DFT results

At the Boltzmann equation in the hybrid HSE06 level, CdV₄O₁₁ (C2/m, No. 12) (remark: relaxed again to a c axis 18% longer than its try's) shows a mean width of the phonons, as a share of their frequency, in HSE06 at 300 K of 10.0 %. At the r2SCAN meta-GGA level, the (201) face of Ti₃WO (P4/mmm, No. 123) shows a surface energy of 2.41 J/m². At the r2SCAN meta-GGA level, MgAu₂HfS₄ (P2/m, No. 10) (temperature: 300) shows a lattice thermal conductivity in its best direction at 300 K by the Boltzmann equation in r2SCAN of 5.11 W/(m K), a mean lattice thermal conductivity with one isotope of each element at 300 K by the Boltzmann equation in r2SCAN of 3.52 W/(m K), a share of the heat-carrying phonons' scattering that is by four-phonon collisions at 300 K by the Boltzmann equation in r2SCAN of 12.2 %, a free path beyond which half of the heat is carried at 300 K by the Boltzmann equation in r2SCAN of 20.9 nm, a lattice thermal conductivity along a at 300 K by the Boltzmann equation in r2SCAN of 2.21 W/(m K) and a lattice thermal conductivity along b at 300 K by the Boltzmann equation in r2SCAN of 3.22 W/(m K). According to r²SCAN+rVV10, the (100) face of Cd₄BeTe₅ (I-4, No. 82) has a surface energy of 0.49 J/m². According to r²SCAN+U, Mg₂Ni₃O₆ (C2, No. 5) (remark: the magnetic order is undecided) has a magnetic moment of 0.00 μB per atom. At the r2SCAN meta-GGA level, As₃Te₄ (R-3m, No. 166) shows a root-mean-square Fermi velocity of 10.22 10⁵ m/s, a plasma frequency along a of 7.13 eV, a plasma frequency along b of 7.13 eV and a plasma frequency along c of 5.82 eV. According to Boltzmann equation in the hybrid HSE06, Mg2Al3CrS8 (R-3m) (remark: without scattering by spins) has a ratio of the best direction's lattice thermal conductivity to the worst's at 300 K by the Boltzmann equation in HSE06 of 1.17, a lattice thermal conductivity in its worst direction at 300 K by the Boltzmann equation in HSE06 of 12.08 W/(m K) and a mean lattice thermal conductivity in HSE06 at 300 K of 12.74 W/(m K). At the DD-RSH-CAM with spin-orbit coupling level, Ba6ThO8 (Fm-3m) shows a theoretical excess of the least direct gap over the band gap by DD-RSH-CAM of 0.00 eV. According to HSE06 hybrid DFT, Ga₃OCl₄ (P-1, No. 2) has a theoretical band gap of 4.51 eV. According to r²SCAN+rVV10, the (10-11) face of Bi₄CoRh₃Te₄ (R3, No. 146) (ISPIN = 1) has a surface energy of 0.96 J/m². At the r2SCAN meta-GGA level, Cu₂Au (Cmmm, No. 65) shows a volume of 13.6 Å³ per atom. According to DD-r²SCANH, Be2B2O5 (Cm) has a theoretical band gap of 11.12 eV. According to r2SCAN meta-GGA, the (111) face of DyTaN₂ (Pnma, No. 62) has a work function of 3.21 eV. According to r2SCAN meta-GGA, L12 FePd3 (Pm-3m) has a formation energy of -0.16 eV per atom. When it is measured, the formation enthalpy is -63.99 kJ/mol (high-temperature direct synthesis calorimetry). At the AMSET without the carriers' screening of phonons (r²SCAN's bands fitted to HSE06's, with spin-orbit coupling) level, CdTe₃ (C2/c, No. 15) (temperature: 600, bands: hse06, carriers: holes, doping: 19) shows a mobility of holes at 600 K by AMSET of 52 cm²/(V s), a mobility of holes at 600 K by AMSET along the second-best axis of 47 cm²/(V s), a share of polar phonons in the pure crystal's scattering of holes at 600 K of 93 %, a rate at which polar phonons scatter holes in the pure crystal at 600 K of 85.3 per ps, a mobility with 10¹⁹ holes per cm³ at 600 K by AMSET of 49 cm²/(V s) and a conductivity with 10¹⁹ holes per cm³ at 600 K by AMSET of 80 S/cm. According to r2SCAN meta-GGA, K₆Mg₃As₄S₁₆ (I-43d, No. 220) (temperature: 300) has a lattice thermal conductivity in its best direction at 300 K by the Boltzmann equation in r2SCAN of 0.89 W/(m K), a mean lattice thermal conductivity with one isotope of each element at 300 K by the Boltzmann equation in r2SCAN of 0.90 W/(m K), a share of the heat-carrying phonons' scattering that is by four-phonon collisions at 300 K by the Boltzmann equation in r2SCAN of 9.6 %, a free path beyond which half of the heat is carried at 300 K by the Boltzmann equation in r2SCAN of 50.7 nm, a lattice thermal conductivity along a at 300 K by the Boltzmann equation in r2SCAN of 0.89 W/(m K) and a lattice thermal conductivity along b at 300 K by the Boltzmann equation in r2SCAN of 0.89 W/(m K).